Calculated properties

TiTa$_2$C$_3$ (space group Immm), (001) slab, 9.4 Å slab by DFT (PBE) → WF 4.12 eV
MnP, film with its surfaces parallel to the (100) planes, roughly 8 Å in thickness, outermost P sites occupied by As by DFT-LDA → WF 4.70 eV
Pb$_2$STe (space group R-3m), (11-20) slab, 6.5 Å slab by DFT (PBEsol) → WF 4.40 eV
NbTa$_2$C$_3$ (space group P-3m1), (10-10) slab, 5.4 Å slab by DFT (PBEsol) → WF 4.32 eV
1T-TiTe2 (space group P-3m1), sheet, 2 layers by DFT-LDA → WF 5.03 eV [experiment: TiTe2 (1T-CdI2 type, P-3m1): work function = 5.5 eV ((001) face, very-low-energy electron diffraction)]
FeB-type TiSi, (010) slab, 3.6 Å slab by DFT (PBEsol) → WF 4.33 eV
CoNiGeSi (space group Pmc21), (010) surface, 5.8 Å film by RPBE → WF 4.14 eV
NiFe$_2$ (space group P-3m1), (0001) slab, 7.4 Å slab by DFT (PBE) → WF 3.94 eV
omega-phase Ti, (10-10) slab, 14.5 Å slab by rev-vdW-DF2 → WF 3.58 eV [experiment: Ti (phase not stated): work function = 4.16 eV (thermal work function, thermionic)]
FeSi-type RuSi (space group P213), (001) surface, 11.8 Å film by DFT (PBE) → WF 4.65 eV
1T-FeCl$_2$, two-dimensional structure, 4L by rev-vdW-DF2 → WF 5.69 eV
WC-type NbN (space group P-6m2), (11-20) surface, 8.8 Å film by DFT (PBE) → WF 4.02 eV [experiment: NbN (phase not stated): work function = 3.92 eV]